Q: What does DFT-PBEsol give for Fe7Cr5Y (space group Imm2, #44) ((001) biaxial strain, ε = -1%)?
A: The cell parameter a is 4.609 Å, the cell length b is 8.025 Å, the c is 8.230 Å, the D_calc is 8.071 g/cm³, the ⟨dNN⟩ is 2.318 Å and the d_min(Cr–first shell) is 2.152 Å.

Q: What does PET-OMAD-S (machine-learned potential) give for Ni4SiGe3 (space group Pm, #6)?
A: The V/N is 12.8 Å³ per atom.

Q: What does DFT-PBE give for GaAlO3 (space group Cm) (-1.6% biaxial strain in the (001) plane)?
A: The maximum first-shell bond length around gallium is 2.089 Å and the strain perpendicular to the (001) plane is 0.934 %.

Q: What does DFT (r2SCAN) give for B2 AgSc (space group Pm-3m, #221)?
A: The N(E) within ~0.2 eV of EF is 0.704 states/eV per atom and the average vF is 5.289 10⁵ m/s.

Q: What does DFT (LDA) give for InGa2As2Sb (space group P3m1) (+2% biaxial strain in the (10-10) plane)?
A: The c is 10.46 Å, the D_calc is 5.492 g/cm³, the ⟨dNN⟩ is 2.521 Å, the d_min(As–first shell) is 2.451 Å, the maximum first-shell bond length around arsenic is 2.654 Å and the strain perpendicular to the (10-10) plane is -1.378 %.

Task: estimate the DFT-PBE result for AgNiCu2Al4 (space group Pmmm).
Answer: N(E) within ~0.2 eV of EF 0.226 states/eV per atom

Task: estimate the MACE-MPA-0 (machine-learned potential) result for CoFeB2 (space group P21/m, #11).
Answer: ΔEf -0.36 eV atom⁻¹

Q: What does DFT (r2SCAN) give for KAlSTe (space group Pmm2) (at 3 GPa)?
A: The cell parameter a is 3.794 Å, the cell length b is 4.106 Å, the c is 7.641 Å, the D_calc is 3.149 g/cm³, the ⟨dNN⟩ is 2.531 Å and the d_min(K–first shell) is 2.975 Å.

Q: What does PET-MAD-S 1.6 (machine-learned potential) give for BAlP2 (space group P3m1)?
A: The G_VRH is 71.24 GPa, the modulus of elasticity (Hill average) is 171.5 GPa, the single-crystal elastic constant C11 is 180.7 GPa, the single-crystal elastic constant C12 is 38.48 GPa, the single-crystal elastic constant C13 is 40.97 GPa and the single-crystal elastic constant C33 is 283.0 GPa.

Task: estimate the DFT-PBE result for LaSbO3 (space group P21/m, #11) (at the lattice parameters of LaAsO3).
Answer: computed energy gap 1.23 eV

Task: estimate the PET-OMat-S (machine-learned potential) result for In2Ni3Cu3Sb2 (space group Pmm2, #25).
Answer: ΔEf -0.01 eV atom⁻¹

Q: What does DFT (r2SCAN) give for a sheet of TiSe2 (+1% biaxial strain in its plane)?
A: The vacuum work function is 5.43 eV.

Q: What does PET-OMat-S+D3(BJ) (machine-learned potential) give for Tl2Ga2SSe3 (space group P3m1)?
A: The G_VRH is 15.01 GPa, the modulus of elasticity (Hill average) is 38.21 GPa, the single-crystal elastic constant C11 is 64.39 GPa, the single-crystal elastic constant C12 is 24.55 GPa, the single-crystal elastic constant C13 is 12.87 GPa and the single-crystal elastic constant C33 is 36.79 GPa.

Q: What does PET-OMat-S (machine-learned potential) give for Zr6TiN7 (space group R-3m) (remark: without LO-TO splitting)?
A: The top zone-centre optical mode is 521 cm-1.

Task: estimate the rev-vdW-DF2 result for Cd4S2SeTe (space group Pmm2, #25).
Answer: N(E) within ~0.2 eV of EF 0.164 states/eV per atom

As measured, ZnMn (Pm-3m) has a volume of 14.47 Å³/atom (diffraction).
Task: estimate the CHGNet 0.3.0 (machine-learned potential) result for ZnMn (space group Pm-3m, #221).
Answer: V/N 14.0 Å³ per atom

Q: What does DFT-PBE give for CuRu2Co (space group P-6m2, #187)?
A: The D_calc is 10.54 g/cm³, the ⟨dNN⟩ is 2.556 Å, the cell parameter a is 2.638 Å, the c is 8.486 Å and the average nearest-neighbor distance at the 12-coordinate Ru site is 2.625 Å.

Q: What does DFT (r2SCAN) give for BiInAg (space group Imm2, #44) (uniaxially strained by -2% along [010]) (remark: doubtful)?
A: The energy difference ΔE with respect to the unstrained lattice is 0.919 meV/atom.

Q: What does DFT (LDA) give for Nb3Mo2N5 (space group R-3m, #166)?
A: The N(E) within ~0.2 eV of EF is 0.617 states/eV per atom.

Task: estimate the DFT-PBE result for FeIrBi2O6 (space group P4mm, #99).
Answer: cell parameter a 3.925 Å, c 8.759 Å, D_calc 9.376 g/cm³ and ⟨dNN⟩ 2.062 Å

Experiment gives Zn0.8Mg0.2O (alloy, Fm-3m) a smallest direct gap of 4.73 eV (film, abstract says band gap).
Task: estimate the r²SCAN0 result for Zn4MgO5 (space group C2/m, #12) ((001) biaxial strain, ε∥ = -1.5%, ε⊥ = 0).
Answer: computed lowest direct bandgap 4.980 eV

Task: estimate the MACE-MPA-0 (machine-learned potential) result for GaInCu2O4 (space group P-3m1, #164).
Answer: G_VRH 43.81 GPa, modulus of elasticity (Hill average) 118.1 GPa, single-crystal elastic constant C11 176.9 GPa, single-crystal elastic constant C12 83.61 GPa, single-crystal elastic constant C13 87.23 GPa and single-crystal elastic constant C33 336.9 GPa

Q: What does PET-OMat-S+D3(BJ) (machine-learned potential) give for CdSnTe2 (space group R3m, #160) (under +3% shear between [1-100] and [11-20])?
A: The energy difference ΔE with respect to the unstrained lattice is 0.931 meV/atom and the τ is 0.282 GPa.

Q: What does DFT (r2SCAN) give for ZrAl2PbO6 (space group P4/mmm, #123)?
A: The ΔEf is -2.82 eV atom⁻¹.